* C$_{4}$H$_{10}$Br$_{2}$CuN$_{10}$ (P$\bar{1}$), under 4 GPa pressure: r²SCAN+D3(BJ) average volume per atom 9 Å³/atom; vs measured: C4H10Br2CuN10 (P-1) at ambient pressure: volume 11.06 Å³/atom (295 K, diffraction)
* Al2 Hf6 Pt1 (P$\bar{6}$2m), uniaxially strained by +0.8% along [1$\bar{1}$00]: LDA calculated electronic band gap 0.0 eV
* Hf1 O2 Se2 Zr1 (Pmm2), under 5 GPa pressure: PBEsol longest Se bond length in the first coordination shell 2.731 Å, volumetric change -4.454 %
* CaPdSn (P21/c): PBEsol near-Fermi-level density of states (DOS, window half-width ≈ 0.4 eV) 0.425 states/eV per atom, G$_{VRH}$ 15.43 GPa, Hill Young's modulus E$_{H}$ 42.25 GPa, ν$_{H}$ 0.369, speed of sound (longitudinal, polycrystalline) 3.437 km s⁻¹, transverse acoustic velocity v$_{T}$ in polycrystalline form 1.564 km s⁻¹